First-principles data

Task: estimate the r2SCAN with HSE06 band edges result for a zinc vacancy defect (Vac_Zn) in orthorhombic ZnSn2O5 (Cmcm) (remark: further charges may be stable).
Answer: zero phonon line (electron capture at charge -1) 0.99 eV, relaxation energy (electron capture at charge -1) 0.96 eV, mean phonon energy (electron capture at charge -1) 56 meV, lower bound on the Huang Rhys factor (electron capture at charge -1) 17.1 and classical barrier to nonradiative capture (electron capture at charge -1) 0.00 eV

Q: What does r2SCAN give for a substitutionally disordered alloy of Ga0.5In0.5TaO4 (P2/c)?
A: The mixing energy is 14.5 meV/atom, the interaction parameter is 0.348 eV per shared site, the density is 8.23 g/cm³ and the volume above Vegard's law is 0.1 %.

Task: estimate the r2SCAN with HSE06 band edges result for a hydrogen vacancy defect (Vac_H) in monoclinic KZr(HPO4)(PO4) (P2/c).
Answer: unpaired electrons (charge +1) 0.00, unpaired electrons (charge 0) 1 and unpaired electrons (charge -1) 0.00

Task: estimate the r2SCAN+rVV10 result for the (101) surface plane of orthorhombic Ca3AlSb3 (Pnma) (half a plane of Ca2Sb2 termination above Ca).
Answer: surface energy 0.70 J/m²

Task: estimate the r2SCAN+rVV10 result for rhombohedral SrCaCuAl (R3m).
Answer: nearest neighbours (Cu–Al) 2.51 Å, nearest neighbours (Ca–Cu) 3.12 Å and nearest neighbours (Sr–Al) 3.30 Å

Q: What does r2SCAN give for the Cu–Nb antisite pair in α-copper niobate (charge: 0)?
A: The energy to exchange two nearby atoms is 1.35 eV.

Task: estimate the r2SCAN result for a substitutionally disordered alloy of Ta5Ge2.25Ga0.75 (I4/mcm).
Answer: mean nearest neighbour distances (Ta–Ge) 2.77 Å, mean nearest neighbour distances (Ta–Ga) 2.77 Å, mean nearest neighbour distances (Ge–Ge) 2.60 Å and mean nearest neighbour distances (Ge–Ga) 2.54 Å

Task: estimate the r2SCAN+rVV10 with HSE06 band edges result for interstitial Se in HgCd2Se3 (Cc) (in the growth that favours it most).
Answer: formation energy with Fermi level in mid gap 1.54 eV

Task: estimate the r2SCAN with HSE06 band edges result for a mercury-on-sulfur antisite (Hg_S) in orthorhombic Mg2HgS3 (Fdd2) (site 16b at 0.01 0.42 0.88, in the growth that favours it most).
Answer: formation energy with Fermi level at valence band top (charge +2) -0.41 eV, formation energy with Fermi level at valence band top (charge 0) 3.40 eV, formation energy with Fermi level at valence band top (charge -1) 6.27 eV, formation energy with Fermi level at valence band top (charge -2) 8.53 eV and formation energy with Fermi level at valence band top (charge -3) 11.81 eV

Task: estimate the r2SCAN result for the (100) surface plane of L21 Pd2ZrIn (ZrIn termination above 2 Pd).
Answer: work function 3.88 eV

Task: estimate the r2SCAN result for monoclinic Gd2Mo3O12 (gadolinium molybdate) (C2/c).
Answer: volume 13.8 Å³ per atom
Experiment gives it a volume of 13.74 Å³/atom (300 K, diffraction).

Q: What does PBE0 give for the magnesium–vacancy complex (Mg_Si–Vac_O) in low quartz (silica)?
A: The transition level above valence band (+1/0) is 1.71 eV, the transition level above valence band (0/-1) is 5.34 eV and the transition level above valence band (-1/-2) is 5.67 eV.

Q: What does r2SCAN give for the (0001) surface plane of rhombohedral In2S3 (indium sulfide) (R-3c) (In termination above 3 S)?
A: The tensile surface stress averaged over directions is 0.1 N/m.

Q: What does r2SCAN give for the (010) surface of Ag5VS4F2 (Amm2) (ending in Ag2F over S, from the bulk band edges)?
A: The electron affinity is 5.42 eV.

Q: What does r2SCAN give for tetragonal Ta2CN (P4/mmm)?
A: The calculated band gap is 0.00 eV.

Q: What does r2SCAN+rVV10 give for the (101) surface plane of tetragonal Sr5Sb3F (I4/mcm) (half a plane of Sr termination above Sb, from the bulk band edges)?
A: The ionization energy is 2.24 eV.